Compound & Space group & Case & Theory & Remark & Result & observed \\
\hline
InCl3 & - & two-dimensional crystal, on the lattice of InBr3 & PW91 & - & calculated minimum direct band gap 3.657 eV & - \\
Cu2Cd & P63/mmc, hexagonal & +1% uniaxial strain along [11-20] & DFT-PBEsol & - & mean transverse strain ε_trans -0.356 % & - \\
GeSc2Se2Te2 & I-4m2 & at 2 GPa & DFT-PBEsol & - & cell parameter a 5.532 angstrom; c-axis lattice parameter 11.28 angstrom; density 5.538 g/cm^3; mean nearest-neighbor separation 2.748 angstrom; minimum first-shell distance around Sc 2.722 angstrom; maximum first-shell Sc–neighbour separation r_max 2.792 angstrom & - \\
TaNbAsP & Imm2 & +1% biaxial strain in the (100) plane, other dimensions held & DFT-PBE & doubtful: the k-mesh, or the interpolation on it, may be too coarse & mean density of states in a window of roughly ±0.2 eV centred on EF 0.154 states/eV per atom & - \\
YRu2 & P63/mmc, hexagonal & - & AM05 & doubtful: it includes the strain energy of another functional's geometry & formation enthalpy -0.2 eV atom⁻¹ & - \\
Heusler LiPd2Ge & - & - & AM05 & - & mean density of states in a window of roughly ±0.2 eV centred on EF 0.444 states/eV per atom; Fermi-surface average of vF 7.184 10⁵ m/s; modulus of rigidity (Hill average) 32.22 GPa; Hill Young's modulus EH 89.84 GPa; elastic constant C11 150.5 GPa; elastic constant C12 137.0 GPa & - \\
TiMoN2 & P-6m2, hexagonal & - & CHGNet 0.3.0 (machine-learned potential) & - & volume per atom 10 Å³/atom & - \\
ordered Ta0.5Nb0.5C & P4/mmm, tetragonal & - & DFT-PBE & - & elastic constant C13 145.6 GPa; elastic constant C33 657.3 GPa; elastic constant C44 165.7 GPa; Poisson's ratio (Hill) 0.238; longitudinal sound speed in the polycrystalline material 7.256 km s⁻¹; shear sound speed (polycrystalline) 4.253 km s⁻¹ & - \\
Pd5CoSi2Ge & Amm2, orthorhombic & - & DFT-PBEsol & - & maximum first-shell Ge–neighbour separation r_max 2.649 angstrom & - \\
ErCrTeO6 & P-31c, trigonal & - & PBE+U & - & formation enthalpy -2.5 eV atom⁻¹ & - \\
beta-PbO2 & P42/mnm & -1% uniaxial strain along [001] & SevenNet-l3i5 (machine-learned potential) & - & volume per atom 15 Å³/atom & unstrained PbO2 (P42/mnm): volume 13.88 Å³/atom (diffraction) \\
WSTe & R3m, rhombohedral & - & r²SCAN+D3(BJ) & - & volume per atom 21 Å³/atom & - \\
HgCl & I4/mmm, tetragonal & - & rev-vdW-DF2 & - & volume per atom 28 Å³/atom & volume 27.35 Å³/atom (diffraction) \\
PbZrO2Se & P4/mmm, tetragonal & at 3 GPa & DFT-r2SCAN & - & volume per atom 18 Å³/atom & - \\
bulk Janus 3R-MoSSe & - & - & DFT-PBEsol & - & calculated bandgap energy 0.6 eV & MoSSe (Janus 1H monolayer, P3m1): optical gap 1.75 eV (monolayer, 77 K, photoluminescence) \\
MgSn5O6 & P4mm, tetragonal & - & HSE06@PBE & - & calculated minimum direct band gap 2.112 eV & - \\